Computed values

Ni8DyAs5 [Pmmn, orthorhombic] by DFT (PBE) -> formation enthalpy -0.38 eV atom⁻¹
Al4PAs2Sb [Pmm2, orthorhombic] by rSCAN -> orientationally averaged effective hole mass (harmonic average) 0.349 m_e
Zn3HgSe4 [Pm] by DFT (PBEsol) -> CBM effective mass 0.05 m_e
SnAlCe [I4_1md, tetragonal] by DFT (r2SCAN) -> net spin moment 0.36 Bohr magnetons per atom
GaHgTe2 [P-6m2, hexagonal], lattice parameters set to InGaTe2 values by vdW-DF -> average DOS within approximately ±0.2 eV of the Fermi level 0.489 states/eV per atom
PbGe7 [P3m1, trigonal], uniaxial [1-100] strain of +3.6%, laterally clamped by DFT (PBE) (remark: doubtful) -> energy relative to the unstrained structure 9.580 meV atom⁻¹
GaN, external pressure of 10 GPa by DFT (PBEsol) -> bulk modulus B 231 GPa; vs expt.: GaN (wurtzite, P63mc) at ambient pressure: bulk modulus 210 GPa (Brillouin scattering)
Zn2SSe [Ima2, orthorhombic] by optB88-vdW -> formation enthalpy -0.89 eV atom⁻¹
SnHfSi2O8 [I-4m2, tetragonal], -1.5% equibiaxial strain in (001) by DFT (PBEsol) -> volume per atom 10.5 Å³ per atom
CdCl2 [R-3m, rhombohedral] by rev-vdW-DF2 -> calculated energy band gap 3.26 eV; vs expt.: band gap 6.4 eV (single crystal, near-normal-incidence reflectance)
Al2B2N3Sb [Amm2, orthorhombic], external pressure of 2 GPa by r2SCAN+rVV10 -> calculated energy band gap 0.00 eV
In2MnO4 [Fd-3m, cubic], +0.75% equibiaxial strain in (001) by DFT (PBE) -> D_calc 6.060 g/cc, average nearest-neighbor distance ⟨dNN⟩ 2.131 Å, minimum distance from In to its nearest neighbors 2.208 Å, distance from In to its farthest first-shell neighbor 2.223 Å, out-of-plane strain normal to (001) -0.863 %
CsCoTe2O8 [C2/m] by DFT (r2SCAN) -> net spin moment 0.00 Bohr magnetons per atom
AlGa2InSe4 [P3m1, trigonal], +2% biaxial strain in (0001), no Poisson relaxation by HSE06@PBE -> calculated lowest direct bandgap 1.182 eV
Gd2CuAl12 [P4/nbm] by PBE+U -> formation enthalpy -0.21 eV atom⁻¹
AlGaB2N4 [P3m1, trigonal], -3% equibiaxial strain in (0001) by DFT (PBEsol) -> volume per atom 7.9 Å³ per atom
Y2OSe2 [Pnma, orthorhombic] by MACE-MPA-0+D3(BJ) (machine-learned potential) (remark: without LO-TO splitting) -> highest-frequency Γ mode without LO–TO splitting 471 1/cm
Ga2InPAs2 [Imm2, orthorhombic], -1% equibiaxial strain in (001) by PET-OMAD-S+D3(BJ) (machine-learned potential) -> volume per atom 22.6 Å³ per atom
NbTaSiGe [Pmm2, orthorhombic], external pressure of 6 GPa by DFT (PBE) -> average DOS within approximately ±0.2 eV of the Fermi level 0.359 states/eV per atom
Bi2O2Se [I4/mmm, tetragonal], +3.6% biaxial strain in (110), no Poisson relaxation by PET-OMAD-S (machine-learned potential) -> softest optical mode frequency at q = 0 (negative if unstable) -50.53 1/cm
AlGaZn3O6 [R3m, rhombohedral] by DFT (PBEsol) -> orientationally averaged effective hole mass (harmonic average) 1.066 m_e
elpasolite LaLiCs2Br6 [Fm-3m, cubic] by MACE-MPA-0+D3(BJ) (machine-learned potential) -> volume per atom 35.3 Å³ per atom
CuPtCo [P3m1, trigonal], +1.6% biaxial strain in (0001), no Poisson relaxation by DFT (PBEsol) -> average DOS within approximately ±0.2 eV of the Fermi level 0.974 states/eV per atom, average Fermi velocity 3.506 10⁵ m/s, spin polarization near EF -62.89 %, maximum site-projected spin moment 1.800 Bohr magnetons, energy relative to the unstrained structure 9.429 meV atom⁻¹, mean in-plane stress σ∥ (positive = tensile) 7.797 GPa
BiPb [C2/m, monoclinic], +0.8% equibiaxial strain in (001) by PET-OMAD-S (machine-learned potential) (remark: doubtful: it relaxed to a cell whose proportions differ from the given one's by over 8%) -> volume per atom 33.2 Å³ per atom